## hexagonal WC
HSE06+D3 results
formation energy per atom: -0.22 eV/atom
expt.: formation enthalpy -41 kJ/mol (simple hexagonal metal sublattice, 298 K)

## AgBr6Cs2Tl [Fm-3m]
HSE results
lattice parameter a: 11.183 Å
expt.: a = 11.08 Å

## Ba<sub>2</sub>ZnV<sub>2</sub>O<sub>8</sub> [No. 14]
revPBE+D3 results
mean atomic volume: 15.3 Å3/atom
expt.: volume 15.12 Å³/atom (diffraction)

## CsCl-type ScAl
revPBE+D3 results
mean atomic volume: 18.1 Å3/atom